Computed values

Calculations on Cd2Sn3S5 (R3m) with r²SCAN+rVV10 yield a formation energy of -0.57 eV per atom.
Calculations on CdIn4P4S (R3m) with HSE06 yield a formation energy of -0.40 eV per atom.
With r²SCAN, we obtain for SnZnCu2S4 (Aem2) a formation energy of -0.50 eV per atom. In experiments on SnZnCu2S4 (I-4), the formation enthalpy is -467.6 kJ/mol.
With r²SCAN, we obtain for AlIn2P2Sb (P-3m1) a formation energy of -0.13 eV per atom.
With BEEF-vdW, we obtain for ReW2S4Se2 (Cm) (remark: doubtful: it includes the strain energy of another functional's geometry) a formation energy of -0.53 eV per atom.
Calculations on Al4Ga2As5P (P3m1) with HSE06 yield a formation energy of -0.59 eV per atom.
With SevenNet-l3i5 (machine-learned potential), we obtain for Cu3SrO4 (Pm-3n) a formation energy of -1.11 eV per atom.
With rSCAN, we obtain for Sn6Ge5Pb (P3m1) (remark: doubtful: it includes the strain energy of another functional's geometry) a formation energy of 0.15 eV per atom.
With r²SCAN, we obtain for ZnCuRhY3Mg3 (P-62m) a formation energy of -0.42 eV per atom.
With PET-OMat-S (machine-learned potential), we obtain for Pt2NbGe2 (I4/mmm) a formation energy of -0.10 eV per atom.
Calculations on TaCsI6 (C2/m) with r²SCAN yield a formation energy of -1.04 eV per atom.
Calculations on Bi4Mg5Sr (P-3m1) with r²SCAN yield a formation energy of -0.53 eV per atom.
With SevenNet-l3i5 (machine-learned potential), we obtain for AgGdO2 (P63/mmc) a formation energy of -2.22 eV per atom.
With LDA, we obtain for Pt5PdGe3 (Amm2) a formation energy of -0.42 eV per atom.
With SevenNet-0 (machine-learned potential), we obtain for ordered Sr0.5Ca0.5ZrO3 (P4/mmm) a formation energy of -3.16 eV per atom.
With PET-MAD-S 1.6+D3(BJ) (machine-learned potential), we obtain for C6H8Cl4Hg2N2 (P-1) a formation energy of -0.30 eV per atom.
Calculations on Sr3Si2SnGe (Imm2) with r²SCAN yield a formation energy of -0.54 eV per atom.
Calculations on Cd3Be2Se4Te (Imm2) with PBEsol yield a formation energy of -0.54 eV per atom.
With HSE06, we obtain for In6N2P3Sb (Pm) (remark: doubtful: it includes the strain energy of another functional's geometry) a formation energy of -0.01 eV per atom.
With r²SCAN, we obtain for Pt3Au5 (Cmmm) a formation energy of 0.05 eV per atom.
With PET-MAD-S 1.6 (machine-learned potential), we obtain for Cu2ZnGeTe4 (Ama2) a formation energy of -0.24 eV per atom.
Calculations on CaO2 (Fm-3m) with RPA@r²SCAN (remark: doubtful: a missing or small moment may come from starting with too little spin, or none) yield a formation energy of -1.52 eV per atom. In experiments on CaO2 (I4/mmm), the formation enthalpy is -659.4 kJ/mol (298 K).
Calculations on CoTa4P (P4/mcc) with r²SCAN yield a formation energy of -0.47 eV per atom.
Calculations on MgAuB4 (P6/mmm) with HSE06 yield a formation energy of 0.28 eV per atom.